Calculated properties

Calculations on alpha-LaB3O6 with an estimate of Ce³⁺'s light (r2SCAN+U ΔSCF and a learned potential's force constants) yield an estimated Stokes shift of Ce³⁺ of 0.37 eV and an estimated width of each of Ce³⁺'s two emission bands at 300 K of 246 meV.
With an estimate of Ce³⁺'s light (r2SCAN+U ΔSCF and a learned potential's force constants), we obtain for orthorhombic Lu2O3 [Pnma] (remark: in a strongly distorted host) an estimated Stokes shift of Ce³⁺ of 0.39 eV and an estimated width of each of Ce³⁺'s two emission bands at 300 K of 266 meV.
Calculations on Sr3Sc4O9 [R3] with an estimate of Ce³⁺'s light (PBEsol ΔSCF and a learned potential's force constants) yield an estimated Stokes shift of Ce³⁺ of 0.42 eV and an estimated width of each of Ce³⁺'s two emission bands at 300 K of 268 meV.
Calculations on orthorhombic BaSi2O2N2 [Pbcn] with an estimate of Ce³⁺'s light (PBEsol ΔSCF and a learned potential's force constants) yield an estimated Stokes shift of Ce³⁺ of 0.16 eV and an estimated width of each of Ce³⁺'s two emission bands at 300 K of 161 meV.
With an estimate of Ce³⁺'s light (PBEsol ΔSCF and a learned potential's force constants), we obtain for trigonal Hf2Y2Sr2O9 [P-3c1] (site: Sr) an estimated Stokes shift of Ce³⁺ of 0.88 eV and an estimated width of each of Ce³⁺'s two emission bands at 300 K of 383 meV.
With an estimate of Ce³⁺'s light (r2SCAN+U ΔSCF and a learned potential's force constants), we obtain for CaY2BeO5 [P21/c] an estimated Stokes shift of Ce³⁺ of 0.69 eV and an estimated width of each of Ce³⁺'s two emission bands at 300 K of 335 meV.
With an estimate of Ce³⁺'s light (PBEsol ΔSCF and a learned potential's force constants), we obtain for La4Al6O15 [C2/c] an estimated Stokes shift of Ce³⁺ of 0.31 eV and an estimated width of each of Ce³⁺'s two emission bands at 300 K of 227 meV.
With an estimate of Ce³⁺'s light (PBEsol ΔSCF and a learned potential's force constants), we obtain for triclinic Al3Sr3N5 [P-1] an estimated Stokes shift of Ce³⁺ of 0.29 eV and an estimated width of each of Ce³⁺'s two emission bands at 300 K of 221 meV.
With an estimate of Ce³⁺'s light (PBEsol ΔSCF and a learned potential's force constants), we obtain for NaGdS2 [R-3m] an estimated Stokes shift of Ce³⁺ of 0.23 eV and an estimated width of each of Ce³⁺'s two emission bands at 300 K of 191 meV.
Calculations on tetragonal SrLi2SiS4 [I-42m] with an estimate of Ce³⁺'s light (r2SCAN+U ΔSCF and a learned potential's force constants) yield an estimated Stokes shift of Ce³⁺ of 0.10 eV and an estimated width of each of Ce³⁺'s two emission bands at 300 K of 128 meV.
With an estimate of Ce³⁺'s light (PBEsol ΔSCF and a learned potential's force constants), we obtain for tetragonal Zn2LaPN4 [I-42m] an estimated Stokes shift of Ce³⁺ of 0.13 eV and an estimated width of each of Ce³⁺'s two emission bands at 300 K of 151 meV.
Calculations on orthorhombic ZrCa2O4 [Pbam] with an estimate of Ce³⁺'s light (r2SCAN+U ΔSCF and a learned potential's force constants) yield an estimated Stokes shift of Ce³⁺ of 0.35 eV and an estimated width of each of Ce³⁺'s two emission bands at 300 K of 253 meV.